T2-MgAl2C2 | r²SCAN | κL along a at 300 K (BTE, r2SCAN): 21.95 W/(m·K) | lattice thermal conductivity along the b axis at 300 K (BTE, r2SCAN): 21.95 W/(m·K) | lattice thermal conductivity κL in the c direction at 300 K from the phonon BTE with the r2SCAN functional: 14.36 W/(m·K) | phonon MFP at 50% of cumulative κL at 300 K from the Boltzmann transport equation with r2SCAN: 28.5 nm | lattice contribution to the thermal conductivity at 300 K (directional average, single isotope per element, r2SCAN + BTE): 19.90 W/(m·K) | four-phonon contribution to the total scattering rate of heat-carrying phonons at 300 K (BTE, r2SCAN): 7.9 %
dimagnesium silicide (Mg2Si) (Fm-3m) | r²SCAN | κL along a at 300 K (BTE, r2SCAN): 12.44 W/(m·K) | lattice thermal conductivity along the b axis at 300 K (BTE, r2SCAN): 12.44 W/(m·K) | lattice thermal conductivity κL in the c direction at 300 K from the phonon BTE with the r2SCAN functional: 12.44 W/(m·K) | phonon MFP at 50% of cumulative κL at 300 K from the Boltzmann transport equation with r2SCAN: 27.6 nm | lattice contribution to the thermal conductivity at 300 K (directional average, single isotope per element, r2SCAN + BTE): 13.53 W/(m·K) | four-phonon contribution to the total scattering rate of heat-carrying phonons at 300 K (BTE, r2SCAN): 8.4 % [expt.: thermal conductivity 7.91 W/(m K), thermal conductivity 8.2 W/(m K) (300 K)]
Cd3 Mg1 Te4 (Amm2) | r2SCAN+rVV10 | κL along a at 300 K (BTE, r2SCAN): 4.15 W/(m·K) | lattice thermal conductivity along the b axis at 300 K (BTE, r2SCAN): 3.69 W/(m·K) | lattice thermal conductivity κL in the c direction at 300 K from the phonon BTE with the r2SCAN functional: 3.93 W/(m·K) | phonon MFP at 50% of cumulative κL at 300 K from the Boltzmann transport equation with r2SCAN: 106.5 nm | lattice contribution to the thermal conductivity at 300 K (directional average, single isotope per element, r2SCAN + BTE): 3.97 W/(m·K) | four-phonon contribution to the total scattering rate of heat-carrying phonons at 300 K (BTE, r2SCAN): 31.0 %
MgHg2CdTe4 (I-42m) | r2SCAN+rVV10 | κL along a at 300 K (BTE, r2SCAN): 0.74 W/(m·K) | lattice thermal conductivity along the b axis at 300 K (BTE, r2SCAN): 0.74 W/(m·K) | lattice thermal conductivity κL in the c direction at 300 K from the phonon BTE with the r2SCAN functional: 0.52 W/(m·K) | phonon MFP at 50% of cumulative κL at 300 K from the Boltzmann transport equation with r2SCAN: 9.4 nm | lattice contribution to the thermal conductivity at 300 K (directional average, single isotope per element, r2SCAN + BTE): 0.67 W/(m·K) | four-phonon contribution to the total scattering rate of heat-carrying phonons at 300 K (BTE, r2SCAN): 38.3 %